PBE+D3(BJ) run on Zn₂Sn₃MgO₆ (Pm, No. 6), (001) in-plane biaxial strain of -0.5% finished: calculated energy band gap = 1.42 eV
HSE06@PBE run on In₄S₃Te₃ (Cm, No. 8) (remark: doubtful: the step to a band edge, which was taken from another method's bands, may not hold here) finished: calculated energy band gap = 0.46 eV
r2SCAN run on MoW (Cmmm, No. 65), (100) in-plane biaxial strain of -2% finished: calculated energy band gap = 0.00 eV
r2SCAN+D3(BJ) run on CuPt-ordered GaInAs₂ (R3m, No. 160), +4.5% (0001) biaxial strain, out-of-plane dimension fixed finished: calculated energy band gap = 0.16 eV; vs experimental value: unstrained Ga0.5In0.5As (alloy, F-43m): band gap = 0.75 eV
PBEsol run on Ti₃ScC₄ (Cmmm, No. 65), (010) in-plane biaxial strain of -1.5% finished: calculated energy band gap = 0.00 eV
r2SCAN run on Pd₃PtSi₄ (R3, No. 146) finished: calculated energy band gap = 0.00 eV
PBEsol run on GaIn₄As₂Sb₃ (Cm, No. 8), (100) in-plane biaxial strain of +0.75% finished: calculated energy band gap = 0.00 eV
HSE06@PBE run on YNbO4 (P2/c), started as Pc finished: calculated energy band gap = 5.39 eV; vs experimental value: YNbO4 (C2/c): optical gap = 4.4 eV (luminescence excitation spectrum)
r2SCAN run on hcp Hf (P6₃/mmc, No. 194), (10-10) in-plane biaxial strain of +1.5% finished: calculated energy band gap = 0.00 eV; vs experimental value: unstrained Hf (hcp, P63/mmc): band gap = 0 eV (a metal, no gap)
LDA (VWN) run on SnSe (P6₃mc, No. 186) finished: calculated energy band gap = 0.62 eV; vs experimental value: SnSe (Pnma): band gap = 0.92 eV (single crystal, grown by chemical vapour transport)
LDA run on TiSiO₄ (P-42₁m, No. 113), at the lattice parameters of GeSiO₄ finished: calculated energy band gap = 1.55 eV
r2SCANh run on PbSnO3 (Pm-3m), on the lattice of PbTiO3 finished: calculated energy band gap = 4.15 eV; vs experimental value: unstrained PbSnO3 (Fd-3m): band gap = 2.8 eV (powder, UV-vis diffuse reflectance)